First-principles data

- Al$_{7}$Mg$_{16}$Ag$_{8}$AsTe$_{32}$ (No. 121): HSEsol total magnetic moment per atom 0.00 μ_B/atom
- NiAs2O6 (P-31m): r2SCAN ΔH$_{f}$ -1.31 eV per atom
- CuNi$_{4}$La (No. 187), (11$\bar{2}$0)-oriented surface: r2SCAN vacuum work function 3.73 eV
- VAlO$_{4}$ (No. 2): r²SCAN+U D$_{calc}$ 3.33 g/cm³, energy above the convex hull of competing phases -32 meV per atom
- NbKO$_{3}$ (No. 221): r²SCANh total magnetic moment per atom 0.00 μ_B/atom
- Ni5Ge3 (C2/c): r2SCAN ΔH$_{f}$ -0.27 eV per atom
- LiSi (No. 88): r2SCAN volume per atom 15.6 Å3/atom; vs experiment: volume = 15.70 Å³/atom (293 K, diffraction)
- pyroxene-type GaBiO$_{3}$, (010)-oriented surface: band alignment in G0W0 (on r²SCAN's bands) (remark: about 1.7 eV more on a face of like energy) G₀W₀ ionisation potential (IP) 5.87 eV, electron affinity from one-shot GW 2.39 eV, VBO for holes coming from InP (G₀W₀, most stable face) -0.11 eV